Tl2Mo3Te3 (P-6m2, #187); r²SCAN+rVV10 (remark: the magnetic order is undecided); maximum local magnetic moment: 0.08 μB; μ0M: 0.02 T; Fermi-level spin polarization magnitude: 12 %; energy change from FM to the most stable non-FM ordering: 1 meV per magnetic atom
CsAuTe (P-6m2); r²SCAN+rVV10; V/N: 35.7 Å³ per atom [lab value: CsAuTe (Pmma): volume 39.55 Å³/atom (diffraction)]
TaWO5(ClO2) (P-1, #2); r²SCAN+rVV10; minimum optical vibrational frequency: 47 cm^-1; highest phonon frequency at Γ with the non-analytical term correction: 1035 cm^-1; total width of the hyperbolic bands: 677 cm^-1; lowest polar transverse optical phonon frequency ωTO: 97 cm^-1
TlPSe2S (Immm, #71); r2SCAN; V/N: 27.8 Å³ per atom
Li3GeSb3Te7 (R3, #146); r²SCAN+rVV10; total magnetic moment per atom: 0.00 μ_B/atom
ordered Ga0.5Al1.5O3 (R3, #146), gap: G0W0; the Bethe-Salpeter equation (on r²SCAN's bands); Eb^BSE (lowest singlet exciton): 0.493 eV; energy offset ΔE of the lowest optically bright exciton from the lowest singlet state: 0.000 meV; E(first non-dark singlet) − E(S1): 0.000 meV; total oscillator strength per unit volume of the lowest-energy bright exciton: 1.89 per nm³; lowest bright exciton oscillator strength for optimally polarised light: 2.8 per nm³; ΔEST: 138.2 meV
Th2CH3 (P-3m1, #164); isotropic Eliashberg theory in r²SCAN; Tc (isotropic Migdal–Eliashberg): 15.6 K
Ti3Ir2Ga3 (P-62m, #189); PBEsol; ratio of the largest to the smallest principal resistivity: 1.71; electrical resistivity due to phonon scattering at 300 K along the least resistive direction: 55.65 μΩ·cm; resistivity of a square wire of width 8 nm at 300 K: 71.1 μΩ·cm